First-principles data

RePBr in P-6m2 by rVV10 -> volume per atom 19.2 Å3/atom
ZnS in P63mc by Stillinger-Weber (force field) -> volume per atom 19.8 Å3/atom [measured: ZnS (4-layer polytype, P63mc): volume = 19.81 Å³/atom (diffraction)]
PbRu2HfO6 in P4/mmm, No. 123 by MACE-MPA-0 (machine-learned potential) -> volume per atom 12.2 Å3/atom
ordered GaTe0.25Se0.5S0.25 in R3m, No. 160, -2.4% biaxial strain in the (0001) plane by CHGNet 0.3.0+D3(BJ) (machine-learned potential) -> volume per atom 23.3 Å3/atom